Simulation summary

Q: What does r2SCAN+rVV10, against HSE06's band edges give for the Seᵢ defect in monoclinic SnSe₅ (space group #12)?
A: The donor ionisation energy (E_C − E_D) is 0.12 eV and the deepest defect energy level (above the VBM or below the CBM, whichever is closer) is 0.12 eV.

Q: What does r2SCAN meta-GGA give for the (210) surface of AcGaO3 (space group Pm-3m)?
A: The ionization potential is 5.4 eV.

Task: estimate the r2SCAN+rVV10 result for orthorhombic Cu₁₆Cd₈Sn₇RuTe₁₆S₁₆(011) (space group #42).
Answer: specific surface energy 0.5 J/m^2

Task: estimate the the study of adsorption in HSE06+D4 (starting from r2SCAN+rVV10's structures) result for the (100) surface of In3AlSb4 (space group P-43m).
Answer: energy of adsorption of oxygen from D4-corrected HSE06 0.24 eV, energy of adsorption of sulfur from D4-corrected HSE06 -0.20 eV and ΔE_O* − ΔE_S* at the HSE06-D4 level 0.438 eV

Task: estimate the r2SCAN meta-GGA result for hexagonal Pt₉Cu₃B₅(10-10) (space group #189).
Answer: specific surface energy 1.6 J/m^2

Task: estimate the r2SCAN meta-GGA result for YRuSi (space group Pnma).
Answer: calculated VBM–CBM gap 0.0 eV

Task: estimate the B3LYP result for monoclinic CaMg₇Zn₁₆As₁₆ (space group #12).
Answer: volume 20 Å3/atom

Q: What does r2SCAN+rVV10 give for hexagonal Ag₃Ga (space group #187)?
A: The modulus of rigidity (G) is 35 GPa and the tensile modulus is 95 GPa.

Task: estimate the r2SCAN meta-GGA result for tetragonal thallium gallium ditelluride (space group #140) (no spin).
Answer: volume 31 Å3/atom
Experiment gives TlGaTe2 (I4/mcm) a volume of 30.48 Å³/atom (diffraction).

Task: estimate the r2SCAN+rVV10 result for cubic Y₆In₂O (space group #225).
Answer: formation energy from the elements -1.0 eV/atom

Q: What does HSE06 hybrid DFT give for galena (lead monosulfide) (space group #225)?
A: The calculated VBM–CBM gap is 0.8 eV.
When PbS (Fm-3m) is measured, the band gap is 0.41 eV (bulk).

Task: estimate the r2SCAN+rVV10 result for trigonal Mg₄O₃(OH)₂ (space group #164).
Answer: volume 9 Å3/atom

Task: estimate the r2SCAN+rVV10 result for orthorhombic Sr₂AlGe₃ (space group #62).
Answer: bulk modulus K 50 GPa

Q: What does GGA-PBEsol give for hexagonal ZrTc₂(0001) (space group #194)?
A: The E_vac − E_F is 3.2 eV.

Q: What does GW (G0W0@r2SCAN) give for tetragonal oxovanadium(V) phosphate (space group #129)?
A: The calculated VBM–CBM gap is 3.5 eV.

Q: What does r2SCAN+U give for Bi16MgNi7O48 (space group C2/m)?
A: The formation energy from the elements is -1.1 eV/atom.

Q: What does r2SCAN meta-GGA give for tetragonal KCuZnTe₂ (space group #119)?
A: The D_calc is 5.15 g/cm^3, the formation energy with respect to competing phases is 36 meV per atom and the cohesive energy per atom is 2.78 eV/atom.
In experiments on KCuZnTe2 (tetragonal, I4/mmm), the density is 5.172 g/cm³ (X-ray density).

Q: What does the study of adsorption in the RPA (on RPBE's orbitals and structures) give for orthorhombic Ni₅Al₃(221) (space group #65)?
A: The energy of on-top CO relative to the most favourable alternative site in the random-phase approximation is 0.15 eV.

Task: estimate the r2SCAN+rVV10 result for fluorite-type barium dichloride.
Answer: calculated VBM–CBM gap 6.0 eV

Task: estimate the r2SCAN meta-GGA result for monoclinic MgZn₃₁O₁₆Se₁₆(30-1) (space group #5).
Answer: specific surface energy 0.6 J/m^2

Task: estimate the r2SCAN meta-GGA result for hexagonal YCo₃Ni₂(10-11) (space group #191).
Answer: specific surface energy 2.1 J/m^2

Q: What does DFT-LDA give for the (310) surface of MgZr4N5 (space group I4/m)?
A: The specific surface energy is 1.7 J/m^2.

Q: What does r2SCAN meta-GGA give for orthorhombic barium metaniobate(010) (space group #55) (another cut)?
A: The specific surface energy is 1.2 J/m^2.

Task: estimate the r2SCAN meta-GGA result for the Heᵢ defect in hexagonal Th₂Ru₁₂P₇ (space group #174).
Answer: M_tot(host cell + one He atom) − M_tot(host cell) 0.00 μ_B

Q: What does r2SCAN meta-GGA give for Mn2Co3Al (space group P-3m1)?
A: The mean energy for a set of vacant lattice sites is 1.64 eV.

Task: estimate the HSE06 hybrid DFT result for orthorhombic Hg₄TeS₃ (space group #31).
Answer: calculated VBM–CBM gap 0.3 eV

Task: estimate the r2SCAN meta-GGA result for Na4UMo4O16 (space group I41/a).
Answer: modulus of rigidity (G) 19 GPa and tensile modulus 51 GPa

Task: estimate the r2SCAN+rVV10 result for Sr8LuMn15Sb16 (space group Cm).
Answer: bulk modulus K 46 GPa

Q: What does r2SCAN meta-GGA give for the Brᵢ defect in monoclinic Zr₅N₆ (space group #12)?
A: The lattice volume expansion due to a single bromine interstitial is 12.5 Å^3 and the M_tot(host cell + one Br atom) − M_tot(host cell) is 0.00 μ_B.

Task: estimate the r2SCAN+U result for monoclinic Ca₈CrMo₁₅O₃₂ (space group #12).
Answer: D_calc 5.10 g/cm^3 and formation energy with respect to competing phases 37 meV per atom

Task: estimate the r2SCAN meta-GGA result for orthorhombic CeMg₂Rh(111) (space group #63).
Answer: specific surface energy 1.2 J/m^2

Task: estimate the r2SCAN+rVV10 result for orthorhombic Rb₂Zn₃SiAs₄ (space group #72).
Answer: D_calc 4.84 g/cm^3, formation energy with respect to competing phases -26 meV per atom and cohesive energy per atom 2.85 eV/atom